## anatase (TiO$_2$), +1% biaxial strain in the (110) plane
GFN1-xTB (tight binding) results
volume: 10.3 Å³/atom
lab value: unstrained TiO2 (I41/amd): volume = 11.37 Å³/atom (298 K, diffraction)

## h-BN, -0.75% biaxial strain in the (0001) plane
LDA results
energy relative to the unstrained cell: 3.489 meV/atom
mean in-plane stress, positive in tension: -8.640 GPa

## ordered CdSe$_{0.5}$Te$_{0.5}$ [No. 156]
LDA results
volume: 30.5 Å³/atom

## ordered MnSe$_{0.5}$Te$_{0.5}$ [No. 187], -2.4% uniaxial strain along [0001]
SevenNet-l3i5 (machine-learned potential) results
energy relative to the unstrained cell: 0.747 meV/atom
uniaxial stress, positive in tension: -0.452 GPa

## MgCd$_5$S$_6$ [No. 156]
PET-OMAD-S+D3(BJ) (machine-learned potential) results
volume: 23.7 Å³/atom

## Ta2WCo9 [P-3m1]
RPBE results
remark: doubtful: it includes the strain energy of another functional's geometry
formation energy: -0.12 eV/atom

## Li$_6$LaYAs$_4$ [No. 10]
SevenNet-0+D3(BJ) (machine-learned potential) results
bulk modulus: 67 GPa

## CdPbSi2O7 [C2]
MACE-MPA-0 (machine-learned potential) results
bulk modulus: 118 GPa

## Ti$_3$V$_2$Ge$_3$ [No. 193], -0.8% uniaxial strain along [0001]
PBE results
density of states within about 0.4 eV of the Fermi level: 0.756 states/eV per atom
energy relative to the unstrained cell: 1.003 meV/atom
uniaxial stress, positive in tension: -2.525 GPa

## HfSeTe, 2D slab
HSE03 results
ionization potential: 4.71 eV

## HgPbO$_3$ [No. 155], +1% biaxial strain in the (0001) plane
r²SCAN results
lattice constant a: 5.900 Å
lattice constant c: 14.69 Å
density: 10.25 g/cm³
mean distance to the nearest neighbour: 2.221 Å
shortest distance from Hg to its first shell of neighbours: 2.271 Å
longest distance from Hg to its first shell of neighbours: 2.271 Å

## Au2NiAg [F-43m]
optB88-vdW results
mean Fermi velocity: 5.407 10⁵ m/s